Relaxed structures from a DFT study of Pt on B's site in BAs (F-43m)

They can include metastable forms and reference structures, such as a clean host or a free molecule. Learned potentials proposed many of the starting structures, and made any amorphous part.

A periodic cell (As27B26Pt, charge +1), relaxed in r2SCAN with forces of up to 0.15 eV/Å left:
54
Lattice="-7.1767 0 7.1767 0 7.1767 7.1767 -7.1767 7.1767 0" pbc="T T T"
B -2.474 2.478 0.051
B -4.701 4.702 0.052
B -2.395 0.019 2.382
B -4.798 2.379 2.439
B -7.162 4.78 2.382
B -2.377 4.799 2.439
B -4.78 7.16 2.381
As -3.587 3.589 3.604
As -5.986 5.987 3.58
As -8.365 8.369 3.58
B -7.201 2.437 4.784
B -9.564 4.791 4.789
B -4.792 4.794 4.785
B -11.931 7.163 4.792
B -7.176 7.178 4.781
B -2.421 7.192 4.79
B -9.56 9.561 4.786
B -4.787 9.565 4.789
B -7.151 11.919 4.785
As -5.995 3.612 5.978
As -8.368 5.987 5.978
As -3.607 5.996 5.98
As -10.745 8.359 5.98
As -5.983 8.369 5.979
As -8.356 10.744 5.978
B -4.774 2.406 7.13
B -2.401 4.773 7.13
B -7.181 4.798 7.189
B -9.558 7.172 7.19
B -4.793 7.183 7.19
B -7.171 9.556 7.19
As -8.38 3.615 8.383
As -10.74 5.972 8.383
As -5.987 5.99 8.382
As -8.365 8.365 8.382
As -3.611 8.384 8.383
As -13.072 8.46 8.448
As -5.972 10.74 8.382
As -10.764 10.766 8.375
As -8.455 13.071 8.448
B -7.189 2.399 9.558
B -4.786 4.786 9.565
B -7.176 7.177 9.596
B -9.566 9.57 9.564
As -13.15 10.748 10.749
As -8.379 10.784 10.748
As -8.351 5.995 10.809
As -10.773 8.382 10.755
As -6.001 8.36 10.809
As -10.756 13.15 10.756
As -8.617 8.637 13.095
As -12.916 12.897 13.101
As -10.765 10.767 13.153
Pt -7.18 7.179 14.117

A periodic cell (As27B26Pt, charge +1, atomic moments summing to 1.3 μB), relaxed in r2SCAN:
54
Lattice="-7.1767 0 7.1767 0 7.1767 7.1767 -7.1767 7.1767 0" pbc="T T T"
B -2.414 0.025 2.423
B -4.782 2.394 2.392
B -0.02 2.421 2.424
B -7.155 4.758 2.424
B -2.393 4.785 2.392
B -4.761 7.153 2.423
As -3.588 3.59 3.588
As -5.982 5.982 3.605
As -8.37 8.374 3.605
B -4.763 0.014 4.756
B -7.166 2.418 4.755
B -9.57 4.783 4.792
B -4.781 4.783 4.793
B -0.01 4.761 4.755
B -7.176 7.178 4.796
B -2.413 7.165 4.756
B -9.571 9.572 4.793
B -4.782 9.573 4.792
As -5.989 3.595 5.979
As -8.374 5.981 5.981
As -3.592 5.991 5.981
As -10.761 8.365 5.981
As -5.978 8.375 5.981
As -8.363 10.76 5.979
B -9.59 2.419 7.174
B -4.785 2.395 7.152
B -7.178 4.788 7.181
B -2.39 4.784 7.152
B -9.569 7.174 7.181
B -4.783 7.182 7.181
B -7.174 9.567 7.181
B -4.762 11.936 7.174
As -8.373 3.592 8.363
As -10.766 5.978 8.362
As -5.982 5.986 8.366
As -8.37 8.369 8.366
As -3.586 8.378 8.362
As -10.764 10.766 8.387
As -5.979 10.764 8.363
As -13.045 8.492 8.547
As -8.483 13.04 8.547
B -4.792 4.793 9.568
B -7.176 7.178 9.566
B -9.56 9.562 9.568
As -8.369 5.983 10.754
As -10.759 8.378 10.768
As -5.983 8.372 10.754
As -13.153 10.771 10.767
As -8.375 10.761 10.767
As -10.77 13.154 10.768
As -8.523 8.535 13.01
As -13.006 12.997 13.01
As -10.764 10.766 13.166
Pt -7.176 7.178 14.327

A periodic cell (As27B26Pt, charge +3), relaxed in r2SCAN with forces of up to 0.14 eV/Å left:
54
Lattice="-7.1767 0 7.1767 0 7.1767 7.1767 -7.1767 7.1767 0" pbc="T T T"
Pt -7.176 7.176 0.077
B -2.416 0.039 2.408
B -4.775 2.394 2.384
B -0.035 2.436 2.417
B -7.139 4.74 2.416
B -2.4 4.782 2.384
B -4.758 7.136 2.409
As -3.587 3.588 3.58
As -5.989 5.982 3.595
As -8.362 8.37 3.595
B -4.785 0.039 4.767
B -7.126 2.399 4.766
B -2.397 2.388 4.772
B -9.564 4.782 4.794
B -4.778 4.788 4.772
B -0.049 4.777 4.766
B -2.391 7.137 4.767
B -7.176 7.176 4.781
B -4.788 9.57 4.795
As -5.983 3.615 5.972
As -8.368 5.986 5.976
As -3.607 5.989 5.973
As -10.744 8.363 5.973
As -5.984 8.366 5.976
As -8.369 10.737 5.972
B -4.753 2.425 7.118
B -2.422 4.751 7.118
B -9.582 2.415 7.179
B -7.174 4.796 7.17
B -9.567 7.171 7.17
B -4.785 7.181 7.17
B -7.177 9.557 7.17
B -4.769 11.938 7.179
As -8.372 3.61 8.356
As -10.756 5.977 8.353
As -5.983 5.991 8.359
As -8.369 8.362 8.359
As -3.596 8.375 8.353
As -5.979 10.742 8.355
As -10.764 10.765 8.402
As -12.982 8.569 8.541
As -8.547 12.957 8.537
B -4.798 4.799 9.563
B -7.176 7.176 9.554
B -9.553 9.553 9.562
As -8.372 5.983 10.734
As -5.981 8.37 10.734
As -10.759 8.395 10.772
As -8.39 10.748 10.778
As -13.138 10.782 10.779
As -10.769 13.134 10.772
As -8.501 8.517 13.015
As -13.028 13.011 13.015
As -10.764 10.765 13.152

A periodic cell (As27B26Pt, charge -1), relaxed in r2SCAN with forces of up to 0.31 eV/Å left:
54
Lattice="-7.1767 0 7.1767 0 7.1767 7.1767 -7.1767 7.1767 0" pbc="T T T"
B -7.163 4.768 2.419
B -9.557 7.169 2.413
B -4.778 7.169 2.414
B -7.171 9.57 2.417
As -3.581 3.583 3.584
As -5.969 5.97 3.599
As -8.368 8.37 3.597
B -4.77 4.774 4.804
B -7.168 7.17 4.794
B -9.566 9.566 4.802
As -5.987 3.573 5.976
As -8.369 5.973 5.979
As -3.567 5.989 5.978
As -10.771 8.353 5.977
As -5.971 8.369 5.979
As -8.352 10.769 5.974
B -7.172 4.776 7.181
B -9.568 7.168 7.181
B -4.77 7.175 7.182
B -11.984 9.537 7.176
B -7.168 9.566 7.181
B -9.53 11.98 7.177
As -8.367 3.569 8.363
As -10.776 5.972 8.361
As -5.973 5.976 8.368
As -8.368 8.367 8.37
As -3.558 8.368 8.36
As -10.759 10.76 8.366
As -5.97 10.77 8.363
As -13.131 8.4 8.508
As -8.379 13.114 8.508
B -9.557 4.785 9.562
B -7.17 7.171 9.572
B -9.562 9.564 9.569
B -4.778 9.554 9.562
B -11.954 11.956 9.568
As -13.158 10.75 10.75
As -10.748 13.159 10.749
As -8.365 5.977 10.767
As -10.767 8.359 10.75
As -5.975 8.366 10.767
As -8.356 10.768 10.751
B -9.595 7.197 11.919
B -7.192 9.602 11.917
B -14.323 11.916 11.915
B -11.919 14.323 11.918
B -11.949 9.567 11.962
B -9.565 11.951 11.962
As -8.533 8.554 13
As -12.976 12.958 12.997
As -10.756 10.758 13.171
Pt -7.165 7.167 14.191
B -9.582 9.592 14.331
B -11.929 11.924 14.333

A periodic cell (As27B26Pt, charge -1, atomic moments summing to 1.4 μB), relaxed in r2SCAN with forces of up to 0.12 eV/Å left:
54
Lattice="-7.1767 0 7.1767 0 7.1767 7.1767 -7.1767 7.1767 0" pbc="T T T"
B -2.435 2.44 0.015
B -4.725 4.723 0.015
As -3.58 3.582 3.587
As -5.978 5.978 3.569
As -8.359 8.363 3.569
B -7.199 2.428 4.771
B -9.56 4.777 4.785
B -4.782 4.786 4.786
B -7.169 7.17 4.78
B -9.555 9.555 4.786
As -5.98 3.586 5.975
As -8.364 5.976 5.975
As -3.579 5.982 5.976
As -10.758 8.359 5.976
As -5.973 8.365 5.975
As -8.357 10.755 5.975
B -7.169 4.783 7.183
B -9.559 7.169 7.183
B -4.779 7.172 7.183
B -11.937 9.584 7.173
B -7.168 9.557 7.183
B -9.577 11.934 7.173
As -8.365 3.583 8.371
As -10.759 5.973 8.371
As -5.974 5.978 8.378
As -13.08 8.445 8.437
As -8.363 8.363 8.378
As -3.578 8.368 8.371
As -10.757 10.759 8.358
As -5.973 10.757 8.371
As -8.433 13.074 8.437
B -9.549 4.791 9.584
B -11.954 7.178 9.567
B -7.169 7.17 9.588
B -4.788 9.549 9.584
B -14.338 9.566 9.567
B -9.563 9.565 9.571
B -11.951 11.953 9.572
B -7.176 11.952 9.567
B -9.559 14.34 9.567
As -10.771 8.357 10.747
As -13.158 10.744 10.746
As -8.356 10.773 10.745
As -10.743 13.16 10.747
As -8.355 5.982 10.797
As -5.983 8.358 10.797
B -9.597 7.201 11.947
B -14.315 11.912 11.948
B -11.917 14.316 11.947
B -11.953 9.563 11.962
As -8.577 8.59 13.04
As -12.936 12.926 13.039
As -10.757 10.759 13.162
Pt -7.167 7.17 14.128

A periodic cell (As27B26Pt, charge -3), relaxed in r2SCAN with forces of up to 0.23 eV/Å left:
54
Lattice="-7.1767 0 7.1767 0 7.1767 7.1767 -7.1767 7.1767 0" pbc="T T T"
B -7.182 4.766 2.439
B -9.579 7.165 2.448
As -3.585 3.593 3.588
As -5.974 5.988 3.573
As -8.36 8.38 3.574
B -7.181 2.457 4.763
B -9.564 4.788 4.798
B -4.783 4.804 4.805
B -11.924 7.148 4.774
B -7.168 7.182 4.789
B -9.555 9.569 4.801
As -5.977 3.59 5.974
As -8.369 5.984 5.985
As -3.546 5.982 5.978
As -10.772 8.371 5.978
As -5.969 8.378 5.98
As -8.368 10.788 5.979
Pt -0.194 7.05 7.05
B -9.563 2.43 7.163
B -7.163 4.794 7.186
B -9.564 7.186 7.186
B -4.756 7.181 7.181
B -11.984 9.55 7.2
B -7.168 9.586 7.183
B -9.603 11.916 7.212
As -8.358 3.583 8.374
As -10.775 5.992 8.37
As -5.964 5.989 8.374
As -13.18 8.367 8.386
As -8.366 8.383 8.377
As -3.536 8.373 8.367
As -10.798 10.73 8.356
As -5.976 10.8 8.369
As -8.522 12.991 8.57
B -9.55 4.805 9.573
B -11.98 7.209 9.565
B -7.171 7.18 9.584
B -14.317 9.563 9.568
B -9.566 9.576 9.588
B -4.784 9.559 9.557
B -11.952 11.964 9.587
As -8.364 5.984 10.783
As -10.763 8.356 10.753
As -5.971 8.38 10.782
As -13.162 10.769 10.755
As -8.346 10.774 10.77
As -10.759 13.186 10.777
B -9.556 7.222 11.957
B -11.946 9.579 11.967
B -14.305 11.951 11.951
As -8.496 8.579 13.007
As -13.019 13.038 13.043
As -10.76 10.776 13.181
B -11.943 11.963 14.332

A periodic cell (As27B26Pt, charge -2, atomic moments summing to 0.7 μB), relaxed in r2SCAN with forces of up to 0.24 eV/Å left:
54
Lattice="-7.1767 0 7.1767 0 7.1767 7.1767 -7.1767 7.1767 0" pbc="T T T"
B -7.19 4.778 2.421
B -9.572 7.159 2.419
B -4.785 7.197 2.415
B -7.161 9.573 2.416
As -3.586 3.591 3.588
As -5.98 5.983 3.585
As -8.372 8.371 3.585
B -9.572 4.781 4.794
B -4.784 4.789 4.803
B -7.174 7.179 4.794
B -9.567 9.567 4.803
As -5.984 3.578 5.983
As -8.372 5.982 5.983
As -3.571 5.989 5.985
As -10.78 8.368 5.986
As -5.977 8.376 5.985
As -8.367 10.779 5.984
B -7.177 4.781 7.186
B -9.574 7.176 7.187
B -4.777 7.178 7.187
B -11.961 9.575 7.21
B -7.176 9.575 7.187
B -9.568 11.958 7.21
As -8.37 3.571 8.371
As -10.787 5.985 8.371
As -5.98 5.981 8.377
As -8.373 8.374 8.378
As -3.565 8.371 8.37
As -10.764 10.767 8.37
As -5.982 10.784 8.371
As -13.118 8.426 8.474
As -8.419 13.098 8.489
B -9.56 4.797 9.567
B -7.175 7.178 9.584
B -9.569 9.57 9.583
B -4.79 9.561 9.569
B -11.962 11.961 9.584
As -8.37 5.984 10.783
As -10.773 8.36 10.76
As -5.981 8.373 10.783
As -13.172 10.757 10.761
As -8.357 10.773 10.762
As -10.758 13.172 10.761
B -9.599 7.213 11.937
B -7.205 9.607 11.939
B -14.322 11.929 11.94
B -11.926 14.321 11.937
B -11.955 9.576 11.971
As -8.534 8.554 13.012
As -12.989 12.983 13.012
As -10.764 10.767 13.181
Pt -7.187 7.168 14.197
B -9.586 9.594 14.34
B -11.941 11.94 14.34

A periodic cell (As27B26Pt, atomic moments summing to 0.7 μB), relaxed in r2SCAN with forces of up to 0.32 eV/Å left:
54
Lattice="-7.1767 0 7.1767 0 7.1767 7.1767 -7.1767 7.1767 0" pbc="T T T"
B -2.442 2.456 0.019
B -4.727 4.733 0.019
B -2.388 0.015 2.404
B -4.788 2.389 2.413
B -0.003 2.405 2.407
B -7.165 4.785 2.407
B -4.781 7.175 2.403
As -3.584 3.595 3.596
As -5.976 5.986 3.596
As -8.368 8.38 3.596
B -7.195 2.44 4.768
B -9.566 4.79 4.792
B -4.779 4.792 4.8
B -11.923 7.164 4.77
B -7.173 7.182 4.793
B -9.565 9.575 4.8
As -5.988 3.599 5.982
As -8.37 5.987 5.984
As -3.585 5.999 5.984
As -10.761 8.368 5.984
As -5.977 8.377 5.984
As -8.357 10.768 5.982
B -4.791 2.392 7.162
B -7.176 4.794 7.189
B -2.377 4.799 7.163
B -9.565 7.179 7.189
B -4.782 7.187 7.19
B -7.17 9.571 7.189
As -8.372 3.598 8.377
As -10.761 5.983 8.376
As -5.979 5.989 8.379
As -8.368 8.375 8.379
As -3.585 8.383 8.376
As -10.761 10.771 8.377
As -5.973 10.767 8.376
As -13.105 8.438 8.48
As -8.415 13.106 8.482
B -9.557 4.801 9.59
B -4.781 4.791 9.573
B -7.173 7.183 9.587
B -9.564 9.575 9.573
As -8.359 5.995 10.79
As -10.771 8.376 10.758
As -5.986 8.373 10.789
As -13.156 10.759 10.757
As -8.366 10.784 10.756
As -10.751 13.166 10.757
B -9.598 7.204 11.949
B -14.325 11.928 11.946
B -11.957 9.575 11.97
As -8.575 8.605 13.057
As -12.944 12.941 13.057
As -10.761 10.771 13.171
Pt -7.168 7.187 14.161

A periodic cell (As27B26Pt, charge +2, atomic moments summing to 0.7 μB), relaxed in r2SCAN with forces of up to 0.12 eV/Å left:
54
Lattice="-7.1767 0 7.1767 0 7.1767 7.1767 -7.1767 7.1767 0" pbc="T T T"
B -2.434 2.439 0.021
B -4.742 4.74 0.021
B -2.413 0.031 2.401
B -4.787 2.39 2.408
B -0.022 2.419 2.402
B -7.153 4.76 2.402
B -2.389 4.788 2.407
B -4.763 7.148 2.401
As -3.588 3.59 3.59
As -5.988 5.987 3.589
As -8.364 8.369 3.59
B -4.769 0.021 4.777
B -7.163 2.415 4.774
B -2.388 2.39 4.778
B -9.565 4.787 4.793
B -4.787 4.789 4.778
B -0.013 4.764 4.774
B -7.176 7.178 4.784
B -2.406 7.158 4.777
B -4.787 9.568 4.793
As -5.989 3.612 5.976
As -8.369 5.986 5.978
As -3.608 5.991 5.977
As -10.744 8.365 5.977
As -5.983 8.369 5.978
As -8.363 10.744 5.977
B -4.761 2.418 7.126
B -2.414 4.761 7.126
B -7.178 4.796 7.181
B -9.562 7.174 7.181
B -4.79 7.182 7.181
B -7.174 9.559 7.18
As -8.375 3.609 8.366
As -10.748 5.976 8.366
As -5.985 5.99 8.37
As -8.367 8.366 8.37
As -3.604 8.38 8.366
As -5.977 10.746 8.366
As -10.764 10.766 8.393
As -13.013 8.525 8.512
As -8.516 13.008 8.512
B -4.793 4.794 9.567
B -7.176 7.178 9.574
B -9.559 9.561 9.567
As -8.362 5.988 10.768
As -10.761 8.388 10.77
As -5.99 8.368 10.768
As -13.146 10.767 10.768
As -8.383 10.765 10.768
As -10.768 13.144 10.77
As -8.552 8.565 13.049
As -12.977 12.968 13.049
As -10.764 10.766 13.155
Pt -7.176 7.178 14.327

A periodic cell (As64B63Pt, charge +1), relaxed in r2SCAN:
128
Lattice="-9.5689 0 9.5689 0 9.5689 9.5689 -9.5689 9.5689 0" pbc="T T T"
B -4.793 4.792 0.007
B -2.408 0.028 2.409
B -7.176 4.785 2.393
B -2.381 4.754 2.383
B -9.553 7.177 2.413
B -4.769 7.157 2.397
B -9.549 11.964 2.434
B -7.061 9.544 2.51
As -3.585 3.577 3.587
As -5.976 5.973 3.593
As -8.355 8.369 3.618
As -10.753 10.762 3.607
B -4.784 0.022 4.784
B -9.563 4.793 4.774
B -4.783 4.77 4.786
B -0.006 4.79 4.793
B -11.957 7.183 4.788
B -7.171 7.157 4.801
B -2.394 7.16 4.772
B -9.561 9.562 4.799
B -4.785 9.557 4.784
B -11.957 11.958 4.791
B -7.169 11.959 4.798
As -5.983 3.577 5.982
As -8.372 5.968 5.992
As -3.591 5.974 5.978
As -10.759 8.371 5.991
As -5.982 8.368 5.984
As -13.151 10.767 5.988
As -8.37 10.766 5.99
As -10.764 13.159 5.986
B -2.507 9.551 7.06
B -7.162 0.028 7.159
B -7.186 4.754 7.187
B -2.391 4.786 7.178
B -14.35 7.183 7.18
B -9.567 7.165 7.182
B -4.796 7.159 7.175
B -11.957 9.566 7.182
B -7.178 9.562 7.18
B -14.348 11.959 7.18
B -9.567 11.962 7.181
B -4.799 11.961 7.168
B -7.182 14.365 7.183
As -8.391 3.551 8.385
As -10.763 5.97 8.375
As -5.991 5.968 8.372
As -13.148 8.371 8.378
As -8.374 8.368 8.374
As -3.612 8.374 8.356
As -15.533 10.762 8.384
As -10.762 10.767 8.375
As -5.989 10.767 8.37
As -13.152 13.158 8.374
As -8.374 13.162 8.375
As -10.763 15.554 8.375
B -2.439 11.973 9.544
Pt -9.579 0.208 9.561
B -9.569 4.765 9.569
B -4.777 4.789 9.561
B -16.728 7.179 9.586
B -11.956 7.165 9.571
B -7.181 7.166 9.568
B -2.404 7.184 9.553
B -14.34 9.562 9.576
B -9.569 9.565 9.569
B -4.797 9.563 9.562
B -16.709 11.961 9.587
B -11.957 11.962 9.57
B -7.179 11.962 9.568
B -9.568 14.36 9.57
As -10.751 3.551 10.749
As -13.145 5.968 10.766
As -8.376 5.97 10.762
As -15.521 8.37 10.783
As -10.763 8.368 10.763
As -5.99 8.371 10.759
As -13.148 10.766 10.767
As -8.375 10.767 10.762
As -3.603 10.764 10.752
As -15.525 13.173 10.779
As -10.763 13.162 10.763
As -5.984 13.159 10.764
As -13.167 15.549 10.768
As -8.373 15.553 10.766
As -10.849 17.855 10.864
As -17.702 10.813 11.011
B -9.57 7.166 11.956
B -4.789 7.183 11.957
B -11.959 9.562 11.959
B -7.181 9.566 11.956
B -14.34 11.959 11.968
B -9.569 11.962 11.957
B -4.788 11.958 11.957
B -16.743 14.355 11.965
B -11.954 14.365 11.956
As -10.765 5.969 13.147
As -8.378 8.371 13.147
As -10.768 10.767 13.148
As -13.154 8.368 13.155
As -15.493 10.767 13.214
As -5.987 10.767 13.15
As -17.929 13.175 13.185
As -13.154 13.17 13.152
As -8.375 13.16 13.152
As -10.766 15.549 13.168
As -15.55 15.554 13.157
As -13.17 17.935 13.171
B -7.18 7.183 14.348
B -9.575 9.563 14.339
B -11.969 11.962 14.338
B -7.181 11.959 14.347
B -14.354 14.36 14.353
As -10.78 8.373 15.524
As -13.214 10.769 15.491
As -8.386 10.766 15.532
As -10.778 13.183 15.514
As -17.94 15.55 15.54
As -13.159 15.556 15.548
As -15.537 17.936 15.535
As -15.555 13.17 15.553
B -9.583 7.183 16.732
B -9.595 11.977 16.693
B -11.966 14.357 16.739
As -11.013 10.841 17.686
As -13.189 13.181 17.927
As -15.539 15.549 17.94
As -17.846 17.857 17.856

A periodic cell (As64B63Pt, charge -1), relaxed in r2SCAN:
128
Lattice="-9.5689 0 9.5689 0 9.5689 9.5689 -9.5689 9.5689 0" pbc="T T T"
B -11.924 9.568 2.361
As -3.585 3.586 3.579
As -5.983 5.979 3.585
As -8.367 8.378 3.581
As -10.744 10.772 3.574
B -4.785 0.004 4.78
B -4.787 4.776 4.781
B -0.004 4.793 4.793
B -11.957 7.177 4.778
B -7.178 7.179 4.784
B -9.566 9.566 4.78
B -11.958 11.95 4.775
As -5.988 3.585 5.982
As -8.372 5.983 5.976
As -3.591 5.978 5.976
As -10.764 8.376 5.976
As -5.974 8.377 5.976
As -13.161 10.766 5.978
As -8.37 10.765 5.976
As -10.766 13.151 5.972
B -9.574 16.683 7.131
B -4.803 2.377 7.181
B -7.184 4.783 7.183
B -9.57 7.177 7.174
B -4.778 7.18 7.18
B -11.967 9.565 7.175
B -7.174 9.567 7.174
B -9.57 11.954 7.172
B -11.971 14.331 7.169
B -7.178 14.349 7.171
As -8.382 3.583 8.374
As -10.767 5.984 8.371
As -5.977 5.983 8.369
As -13.168 8.377 8.374
As -8.372 8.374 8.369
As -3.567 8.382 8.365
As -15.579 10.763 8.391
As -10.769 10.763 8.37
As -5.974 10.764 8.367
As -13.169 13.149 8.37
As -8.373 13.151 8.369
As -10.773 15.52 8.359
Pt -9.557 0.138 9.558
B -9.57 4.786 9.566
B -4.772 4.794 9.567
B -11.967 7.177 9.567
B -7.174 7.177 9.567
B -14.369 9.566 9.571
B -9.571 9.566 9.568
B -4.773 9.566 9.561
B -16.711 12.013 9.599
B -11.969 11.954 9.567
B -7.172 11.955 9.565
B -9.571 14.336 9.566
B -11.967 16.707 9.565
B -7.165 16.696 9.56
As -3.564 10.767 10.737
As -10.76 3.585 10.757
As -13.166 5.983 10.762
As -8.374 5.984 10.761
As -15.576 8.381 10.763
As -10.77 8.374 10.764
As -5.974 8.377 10.757
As -13.168 10.764 10.764
As -8.372 10.765 10.762
As -15.524 13.193 10.762
As -10.77 13.151 10.763
As -5.973 13.152 10.759
As -13.164 15.538 10.756
As -8.368 15.522 10.768
As -10.783 17.782 10.82
As -17.775 10.93 10.971
B -11.958 4.785 11.949
B -4.771 11.948 11.95
B -7.172 4.798 11.966
B -14.364 7.181 11.952
B -9.572 7.176 11.959
B -4.776 7.179 11.952
B -16.7 9.592 12.018
B -11.969 9.567 11.96
B -7.174 9.566 11.958
B -19.111 12.032 12.019
B -14.356 11.964 11.964
B -9.571 11.956 11.961
B -7.172 14.332 11.962
B -11.961 14.352 11.96
B -9.561 16.693 11.992
As -13.148 17.944 13.148
As -10.77 5.982 13.155
As -13.169 8.377 13.157
As -8.377 8.377 13.154
As -15.522 10.762 13.187
As -10.77 10.764 13.155
As -5.979 10.766 13.152
As -17.945 13.202 13.19
As -13.158 13.159 13.152
As -8.376 13.153 13.16
As -10.759 15.532 13.171
As -15.544 15.562 13.154
B -11.964 7.178 14.347
B -11.965 11.966 14.348
B -14.354 14.356 14.35
B -9.569 14.363 14.34
B -7.183 7.176 14.35
B -14.354 9.582 14.352
B -9.576 9.565 14.352
B -7.184 11.949 14.358
B -16.743 11.966 14.353
As -10.774 8.376 15.549
As -13.185 10.763 15.515
As -15.55 13.157 15.547
As -10.767 13.2 15.512
As -17.948 15.528 15.524
As -13.163 15.561 15.543
As -15.559 17.943 15.548
As -8.399 10.77 15.558
B -12.009 9.593 16.684
B -14.352 11.964 16.738
B -9.601 12.025 16.687
B -11.968 14.367 16.735
B -14.362 16.747 16.746
B -7.216 9.561 16.764
As -10.94 10.93 17.742
As -13.185 13.195 17.936
As -15.539 15.532 17.94
As -17.918 17.76 17.875
B -12 12.015 19.1
B -14.365 14.361 19.132

A periodic cell (As64B63Pt, atomic moments summing to 0.7 μB), relaxed in r2SCAN with forces of up to 0.14 eV/Å left:
128
Lattice="-9.5689 0 9.5689 0 9.5689 9.5689 -9.5689 9.5689 0" pbc="T T T"
B -4.798 4.795 0.001
B -7.161 7.157 0.006
B -2.378 0.009 2.384
B -9.558 7.144 2.422
B -4.777 7.167 2.391
B -7.091 9.563 2.477
As -3.583 3.58 3.583
As -5.976 5.974 3.589
As -8.36 8.37 3.6
As -10.748 10.763 3.589
B -4.785 0.012 4.783
B -4.782 4.773 4.783
B -0.006 4.79 4.792
B -11.955 7.18 4.783
B -7.173 7.166 4.792
B -2.392 7.168 4.776
B -9.561 9.562 4.788
B -4.789 9.568 4.777
B -11.956 11.952 4.781
B -7.171 11.961 4.79
As -5.982 3.581 5.982
As -8.371 5.974 5.983
As -3.588 5.976 5.978
As -10.76 8.372 5.983
As -5.978 8.371 5.979
As -13.154 10.765 5.982
As -8.37 10.764 5.982
As -10.764 13.154 5.979
B -7.187 0.015 7.183
B -7.184 4.767 7.184
B -14.356 7.181 7.179
B -9.566 7.17 7.177
B -4.785 7.17 7.177
B -0.013 7.157 7.157
B -11.959 9.564 7.176
B -7.175 9.564 7.175
B -14.356 11.952 7.18
B -9.567 11.958 7.176
B -11.963 14.343 7.173
B -7.181 14.359 7.177
As -8.385 3.566 8.378
As -10.764 5.977 8.372
As -5.984 5.975 8.369
As -13.155 8.372 8.375
As -8.371 8.37 8.37
As -3.588 8.378 8.36
As -15.55 10.763 8.387
As -10.763 10.764 8.371
As -5.981 10.765 8.367
As -13.158 13.153 8.371
As -8.372 13.156 8.371
As -10.767 15.537 8.37
Pt -9.603 0.189 9.554
B -9.568 4.775 9.565
B -4.776 4.788 9.561
B -11.959 7.17 9.568
B -7.177 7.17 9.566
B -14.349 9.563 9.573
B -9.568 9.564 9.567
B -4.784 9.563 9.56
B -16.704 11.986 9.592
B -11.96 11.957 9.568
B -7.175 11.958 9.566
B -9.568 14.347 9.568
B -11.976 16.721 9.561
As -10.753 3.566 10.75
As -3.582 10.763 10.742
As -13.154 5.974 10.764
As -8.373 5.976 10.761
As -15.541 8.373 10.774
As -10.765 8.37 10.763
As -5.981 8.373 10.757
As -13.155 10.765 10.765
As -8.372 10.765 10.762
As -15.523 13.184 10.771
As -10.765 13.156 10.763
As -5.978 13.154 10.763
As -13.17 15.538 10.762
As -8.369 15.536 10.767
As -10.816 17.803 10.844
As -17.731 10.856 10.976
B -11.951 4.767 11.949
B -7.172 4.792 11.965
B -9.57 7.17 11.957
B -4.784 7.18 11.955
B -11.961 9.564 11.959
B -7.176 9.565 11.957
B -19.113 11.988 12.004
B -14.346 11.96 11.964
B -9.569 11.958 11.959
B -4.776 11.951 11.953
B -7.172 14.342 11.962
B -11.957 14.357 11.957
As -10.766 5.974 13.15
As -13.159 8.372 13.155
As -8.377 8.373 13.151
As -15.508 10.764 13.196
As -10.768 10.767 13.152
As -5.982 10.766 13.151
As -17.934 13.185 13.184
As -13.155 13.165 13.15
As -8.373 13.155 13.156
As -10.76 15.538 13.17
As -15.546 15.557 13.157
As -13.159 17.939 13.158
B -9.575 9.564 14.346
B -11.968 11.964 14.341
B -9.567 14.363 14.338
B -7.182 7.179 14.35
B -7.179 11.953 14.353
B -14.353 14.358 14.351
As -10.778 8.377 15.538
As -13.206 10.764 15.496
As -8.391 10.768 15.545
As -15.553 13.166 15.549
As -10.769 13.195 15.509
As -17.944 15.541 15.535
As -13.16 15.559 15.545
As -15.548 17.939 15.543
B -12.049 9.572 16.649
B -14.361 11.963 16.736
B -9.597 12.008 16.682
B -11.966 14.363 16.736
As -10.986 10.9 17.693
As -13.191 13.192 17.932
As -15.539 15.541 17.94
As -17.88 17.826 17.88
B -12.007 11.999 19.105
